When Nb2SSe2Te (P3m1) (-0.5% biaxial strain in the (0001) plane) is calculated with PBE+D3(BJ), the unit-cell edge length a is 3.423 angstrom, the length of lattice vector c is 12.64 angstrom, the ρ is 6.518 g/cm^3, the ⟨dNN⟩ is 2.576 angstrom, the shortest Nb–neighbor distance in the first coordination shell is 2.442 angstrom and the longest Nb–neighbour distance in the first coordination sphere is 2.594 angstrom.

When a free-standing 2D crystal of AgBiCl4 is calculated with HSEsol, the ionization potential (IP) is 7.3 eV.

When CsLiS (P63/mmc, No. 194) is calculated with PBEsol (remark: without LO-TO splitting), the highest Γ-point phonon frequency is 355 cm⁻¹.

When ordered In0.25Al0.75N (Cm, No. 8) (-0.5% axial strain in the [001] direction) is calculated with PBE+D3(BJ), the V/N is 12 Å³ per atom.

When InAl2Sb3 (I-4m2, No. 119) is calculated with PBEsol, the computed minimum direct energy gap is 0.767 eV.

We ran PBE on Ca3PbF8 (Pm-3m, No. 221) and found that its lowest Γ-point phonon frequency excluding acoustic modes (imaginary reported as negative) is 85.76 cm⁻¹, its ⟨ε∞⟩ is 2.527, its directionally averaged long-wavelength refractive index is 1.590 and its ne − no is 0.000.

When LiCuMnF4 (Imma, No. 74) is calculated with PBE+U, the heat of formation is -2.5 eV/atom.

We ran PBE+D3(BJ) on PbSnP2 (R3m, No. 160) (+1.5% (0001) biaxial strain) and found that its computed minimum direct energy gap is 0.490 eV.

We ran PBEsol on ordered In0.75Ga0.25N (P-43m, No. 215) (+2.4% (110) biaxial strain) and found that its ρ is 6.581 g/cm^3, its ⟨dNN⟩ is 2.060 angstrom, its shortest Ga–neighbor distance in the first coordination shell is 1.986 angstrom, its longest Ga–neighbour distance in the first coordination sphere is 2.008 angstrom and its (110) out-of-plane strain is -1.657 %.

When MgZn3S3Se (P3m1, No. 156) is calculated with PET-OMat-S (machine-learned potential), the heat of formation is -0.9 eV/atom.

We ran PBEsol on hexagonal-diamond Ge (initially hexagonal diamond) and found that its ρ is 5.252 g/cm^3, its ⟨dNN⟩ is 2.458 angstrom, its unit-cell edge length a is 4.008 angstrom, its length of lattice vector c is 6.602 angstrom and its minimum nearest-neighbour distance for Ge is 2.458 angstrom. When Ge (P63/mmc) is measured, a = 3.986, c = 6.577 Å (nanostructure, synchrotron X-ray diffraction). When Ge (diamond, Fd-3m) is measured, the density is 5.36 g/cm³ (293 K).

When LiZn2Pt (Fm-3m, No. 225) is calculated with SCAN, the density of states within about 0.2 eV of the Fermi energy is 0.282 states/eV per atom and the Fermi-surface average of vF is 10.68 10⁵ m/s.

We ran PBEsol on ordered Na2S0.5Se0.5 (P4/mmm, No. 123) and found that its V/N is 24 Å³ per atom.

When Nb2TiVSi4 (Pmm2, No. 25) (-1.2% axial strain in the [100] direction) is calculated with PBEsol, the density of states within about 0.2 eV of the Fermi energy is 0.491 states/eV per atom, the ΔE vs. the undeformed cell is 0.569 meV atom⁻¹ and the axial stress under uniaxial loading (tensile positive) is -0.707 GPa.

We ran PET-OMAD-S (machine-learned potential) on a free-standing 2D crystal of MoSe2 (keeping the MoS2 lattice) and found that its lowest Γ-point phonon frequency excluding acoustic modes (imaginary reported as negative) is 164.2 cm⁻¹.

When CaZnO2 (P-4m2, No. 115) is calculated with rigid-ion Morse (force field) (remark: doubtful: it relaxed to a cell whose proportions differ from the given one's by over 8%), the C11 is 189.4 GPa, the C12 is 213.9 GPa, the C13 is 60.98 GPa, the C33 is 64.33 GPa and the C44 is -0.47 GPa.

We ran PBEsol on RuCo2Cu (Cm, No. 8) and found that its density of states within about 0.2 eV of the Fermi energy is 1.255 states/eV per atom, its Fermi-surface average of vF is 2.345 10⁵ m/s, its spin polarisation in the vicinity of the Fermi level is -29.40 % and its largest local magnetic moment (spin contribution) is 1.620 Bohr magnetons.

We ran rSCAN on a free-standing 2D crystal of InCl3 (keeping the InBr3 lattice) (remark: doubtful) and found that its reciprocal of the direction-averaged inverse hole effective mass is 5.744 mₑ.

When stannite Cu2HgSiTe4 (-3.6% (001) biaxial strain) is calculated with LDA, the lowest Γ-point phonon frequency excluding acoustic modes (imaginary reported as negative) is 30.35 cm⁻¹.

When PbCl2 (Fm-3m, No. 225) (-1.5% axial strain in the [110] direction) is calculated with PBEsol, the ρ is 5.580 g/cm^3, the ⟨dNN⟩ is 2.982 angstrom, the shortest Pb–neighbor distance in the first coordination shell is 2.982 angstrom, the longest Pb–neighbour distance in the first coordination sphere is 3.010 angstrom and the mean lateral strain ε_lat is 0.602 %. Experimentally, unstrained PbCl2 (cotunnite, Pnma) has a density of 5.88 g/cm³ (calculated from X-ray cell).

When α-Ga2O3 is calculated with r2SCAN, the average electron effective mass is 0.25 mₑ. As measured, Ga2O3 (alpha (corundum, rhombohedral), R-3c) has an electron mass of 0.316 m_e (film, along c, infrared ellipsometry).

We ran r2SCAN on orthorhombic ZnSiN2 (Pna21, No. 33) (+1% (001) biaxial strain) and found that its unit-cell edge length a is 5.289 angstrom, its b lattice parameter is 6.320 angstrom, its length of lattice vector c is 5.003 angstrom, its ρ is 4.824 g/cm^3, its ⟨dNN⟩ is 1.822 angstrom and its shortest Si–neighbor distance in the first coordination shell is 1.741 angstrom. In experiments on ZnSiN2 (Pna21), a = 5.246, b = 6.28, c = 5.022 Å (powder XRD, on the paper's own axes).

We ran PBEsol on LiGdSe2 (R-3m, No. 166) and found that its largest local magnetic moment (spin contribution) is 6.901 Bohr magnetons.

We ran PBE on half-Heusler TiNiSi (-2.4% (110) biaxial strain) and found that its ρ is 5.336 g/cm^3, its ⟨dNN⟩ is 2.363 angstrom, its shortest Ni–neighbor distance in the first coordination shell is 2.361 angstrom, its longest Ni–neighbour distance in the first coordination sphere is 2.415 angstrom and its (110) out-of-plane strain is 1.549 %.

When In2Ga4ScAlSe12 (P1, No. 1) (-0.75% (010) biaxial strain) is calculated with PBE (remark: doubtful: it includes the strain energy of another functional's geometry), the ΔE vs. the undeformed cell is 2.504 meV atom⁻¹.

We ran LDA on CdHgPF (P-6m2, No. 187) and found that its computed band gap Eg is 0.0 eV.

We ran MACE-MPA-0 (machine-learned potential) on V4NbN5 (R-3m, No. 166) and found that its C44 is 129.2 GPa, its VRH Poisson's ratio is 0.339, its polycrystalline longitudinal sound velocity is 7.728 km s⁻¹, its transverse sound velocity vt of the polycrystalline aggregate is 3.813 km s⁻¹ and its Debye temperature derived from elastic moduli is 612.9 K.

When MnCo2 (P-3m1) (at 7.5 GPa) is calculated with PW91, the lowest Γ-point phonon frequency excluding acoustic modes (imaginary reported as negative) is 134.3 cm⁻¹.

We ran MACE-MPA-0 (machine-learned potential) on Ce2CoAgIn (Pmc21) and found that its heat of formation is -0.3 eV/atom.

We ran PBE on PtNiSi2 (Pmn21, No. 31) and found that its unit-cell edge length a is 3.505 angstrom, its b lattice parameter is 5.410 angstrom, its length of lattice vector c is 5.857 angstrom, its ρ is 9.268 g/cm^3, its ⟨dNN⟩ is 2.367 angstrom and its shortest Pt–neighbor distance in the first coordination shell is 2.363 angstrom.

We ran vdW-DF-cx on InAlNSb (Cm, No. 8) and found that its V/N is 20 Å³ per atom.

We ran PBE on KScPb2O6 (Amm2, No. 38) and found that its ρ is 6.160 g/cm^3, its ⟨dNN⟩ is 2.186 angstrom, its unit-cell edge length a is 8.547 angstrom, its b lattice parameter is 5.965 angstrom, its length of lattice vector c is 6.287 angstrom and its average Pb-site bond length (4 nearest neighbors) is 2.150 angstrom.